DFT results

Within HSE06@PBE, TaNbO5 (Pmn2_1) is found to have a computed E_g of 3.93 eV.
Sb substituting for Te (site 4 of 5) in W4Se3Te5 (Pm) (10% Sb) was studied in PBE+D3(BJ), where its cell parameter a equals 6.119 Å, its unit cell dimension b equals 3.378 Å, its unit cell dimension c equals 13.34 Å, its avg. dopant–NN distance (3 neighbors) equals 2.773 Å and its relative change in volume per atom equals -0.575 %.
a (100)-oriented Cs2PdI6 surface (I4/mmm) (8.9 Å slab) was studied in DFT (r2SCAN), where its average nearest-neighbour interatomic distance equals 2.971 Å, its z_max − z_min of the slab's atomic positions equals 8.158 Å and its min. internuclear distance equals 2.653 Å.
SiGe3O8 (P3m1) was studied in DFT-PBE, where its E_form equals -1.79 eV per atom.
Within RPBE, a (100)-oriented film of SrAl4 (approximately 9 Å thick, with Ba on the outermost Sr sites) is found to have an E_vac − E_F of 3.36 eV.
Within DFT (LDA), a neutral Te vacancy in WMoS3Te (P3m1) (24-atom cell, from the pure elements) (remark: doubtful: it includes the strain energy of another functional's geometry) is found to have an E_form of 1.81 eV.
a (111)-oriented Ca2OsH6 surface (Fm-3m) (4.1 Å slab) was studied in DFT (r2SCAN), where its computed E_g equals 3.04 eV.
AsPNb2O8 (Pc) was studied in HSE06@PBE, where its computed E_g equals 3.83 eV.
PdNiGeSi (Pmm2) was studied in DFT-PBEsol (remark: without LO-TO splitting), where its highest Γ-point phonon frequency equals 297 cm^-1.
Hf2SSe2Te (Pm) was studied in r²SCAN+D3(BJ), where its mean interlayer d-spacing equals 6.375 Å.
Mercury on the indium site (site 2 of 2) in CuIn2Al3O8 (P1) (1 out of 4) was studied in PET-OMat-S (machine-learned potential), where its ΔE_sub equals 2.80 eV.
ordered Cs0.875K0.125F (Fm-3m) was studied in PET-MAD-S 1.6+D3(BJ) (machine-learned potential), where its CsF–KF mixing energy (Fm-3m endmembers as reference) equals 16.62 meV atom⁻¹, its Poisson's ratio (Voigt–Reuss–Hill average) equals 0.297, its aggregate compressional wave velocity V_P equals 3.062 km/s, its polycrystalline transverse sound velocity equals 1.645 km/s and its elastic-constant Debye temperature T_D equals 185.2 K.
a (0001)-oriented beta-silicon nitride surface (7.3 Å slab) was studied in hybrid DFT (HSE06), where its VBM depth below vacuum equals 6.62 eV.
Within PET-OMat-S (machine-learned potential), La4MnFe3Si4 (I-42m) is found to have an E_form of -0.56 eV per atom.
Within DFT (r2SCAN), a neutral gallium vacancy in InGa2P3 (I-4m2) (30-atom cell, chemical potentials of the pure elements) is found to have an E_form of 4.91 eV.
Within DFT-PBE, a (100)-oriented PdAg3 surface (I4/mmm) (4.1 Å slab) is found to have an average nearest-neighbour interatomic distance of 2.782 Å, a z_max − z_min of the slab's atomic positions of 2.387 Å and a min. internuclear distance of 2.778 Å.
Lanthanum on the hafnium site in HfNbO4 (P-4m2) (1 out of 4) was studied in DFT-PBEsol, where its DOS near E_F (about ±0.4 eV) equals 0.224 states/eV per atom.
Within HSE06@PBE, the (10-10) facet of cadmium sulphide (CdS) (P6_3/mmc) (9.9 Å slab) is found to have a VBM depth below vacuum of 6.24 eV. In the lab, CdS (phase not stated) shows an ionisation energy of 7.26 eV (photothreshold).
iron diantimonide (FeSb2) (Pnnm) was studied in r²SCAN+rVV10, where its DOS near E_F (about ±0.4 eV) equals 0.413 states/eV per atom.
Within DFT-PBEsol, gallium on the gold site (site 1 of 3) in Au3CuSn4 (P2/m) (doped with 16.7% gallium) (remark: doubtful: the k-mesh, or the interpolation on it, may be too coarse) is found to have a DOS near E_F (about ±0.4 eV) of 0.379 states/eV per atom.
Within DFT (LDA), a (001)-oriented film of molybdenum disilicide (MoSi2) (with a thickness of about 8 Å) is found to have a cell parameter a of 3.176 Å, an average nearest-neighbour interatomic distance of 2.508 Å and a geometric thickness (center to center of the outermost atoms) of 6.229 Å.
Within PET-OMat-S+D3(BJ) (machine-learned potential), HfSn2SSe5 (Cm) is found to have a Hill shear modulus of 18.90 GPa and an aggregate Young's modulus Y (VRH) of 48.16 GPa.
Within MACE-MPA-0 (machine-learned potential), a neutral niobium vacancy in HfTaNbC3 (P3m1) (24-atom cell, chemical potentials of the pure elements) is found to have an E_form of 5.53 eV.
Within DFT-PBE, the (110) facet of disilicon dinitride oxide (Si2N2O) (Cmc2_1) (4.7 Å slab) is found to have an E_vac − E_CBM of 3.18 eV.
Within HSE06+D3(BJ), a neutral O vacancy (4-fold site) in SnSiO4 (Cmmm) (24-atom cell) is found to have a computed largest E_g near the Fermi energy of 3.495 eV and a computed E_gap (HOMO-LUMO) of 3.495 eV.
Within PET-OMat-S+D3(BJ) (machine-learned potential), Cd4HgTeSe4 (Cm) is found to have a cell volume per atom of 30.0 Å³/atom.
Mn9AgIr2N3 (P-3m1) was studied in DFT (r2SCAN) (remark: doubtful: it includes the strain energy of another functional's geometry), where its Mn3IrN–Mn3AgN mixing energy (Pm-3m endmembers as reference) equals -10.29 meV atom⁻¹.
Cs4Ag3AuO4 (Fmm2) was studied in DFT-PBE (remark: doubtful: it includes the strain energy of another functional's geometry), where its E_form equals -0.81 eV per atom.
Within DFT (LDA), SnPtS2Se2 (P-3m1) is found to have a DOS near E_F (about ±0.4 eV) of 0.167 states/eV per atom.
Within revPBE+D3(BJ), an atomically thin sheet of SnGeS2Se2 (Cm) (1 layer thick) is found to have a m_e* of 0.31 mₑ.
Within DFT-PBEsol, AgAlSSe (Cc) is found to have a computed E_g of 1.39 eV.
low cristobalite (silica) was studied in Tersoff (force field), where its cell volume per atom equals 15.3 Å³/atom. In the lab, it shows a volume of 14.27 Å³/atom (diffraction).